formula  symmetry  case  measured  functional  remark  bulk modulus K [GPa]
WTi3O8  C2/m  -  -  PET-OMat-S (machine-learned potential)  -  210
L12 AuAg3  -  -  -  PW91  -  98
1T-SnSe2  P-3m1  -  -  LDA  -  38
Cd3S2Te  P3m1  -  -  LDA  -  58
TaZr2Si3C6  P3m1  -  -  PET-MAD-S 1.6 (machine-learned potential)  -  182
AgCuAl4  P4/mmm  -  -  MACE-MPA-0 (machine-learned potential)  -  73
InGaAl2O6  P-3m1  -  -  MACE-MPA-0 (machine-learned potential)  -  188
CoTiSn  P63/mmc  -  -  PET-OMat-S (machine-learned potential)  -  130
In4GaAlSb6  P3m1  -  -  PET-MAD-S 1.6 (machine-learned potential)  -  45
MoMnCdAl9  P-6m2  -  -  PET-OMat-S (machine-learned potential)  -  73
CoPt3Si8  Pmmm  -  -  MACE-MPA-0 (machine-learned potential)  -  149
KBaSnNbO6  F-43m  -  -  MACE-MPA-0 (machine-learned potential)  -  138
Rh6PtNi  P-6m2  -  -  MACE-MPA-0 (machine-learned potential)  -  248
Cd3Hg3SSe5  P3m1  -  -  PBE  -  44
Si4Ge3C  P-43m  -  -  LDA  -  104
MnB2  P6/mmm  -  bulk modulus 169.9 GPa (powder, X-ray diffraction in a diamond anvil cell)  SevenNet-l3i5 (machine-learned potential)  not the ground state  216
Sc2GaAlO6  R3  on the lattice of In2GaAlO6  -  SevenNet-0+D3(BJ) (machine-learned potential)  -  158
W2SSe2Te  Cm  -  -  MACE-MPA-0+D3(BJ) (machine-learned potential)  -  74
Sc2Te3  R-3m  -  -  SevenNet-l3i5+D3(BJ) (machine-learned potential)  -  28
Al4PAs2Sb  P3m1  -  -  r2SCAN  -  72
Cs2HfWCl6  P-3m1  -  -  PET-MAD-S 1.6 (machine-learned potential)  -  24
ZrSiO4  P-421m  -  ZrSiO4 (zircon, tetragonal, I41/amd): bulk modulus 230 GPa (earlier measurement)  r²SCAN+D3(BJ)-ATM  -  241
TaNbP2  C2  -  -  PET-MAD-S 1.6+D3(BJ) (machine-learned potential)  -  172
BN  P-6m2  -  BN (zincblende, F-43m): bulk modulus 382 GPa (angle-dispersive XRD)  LDA  -  155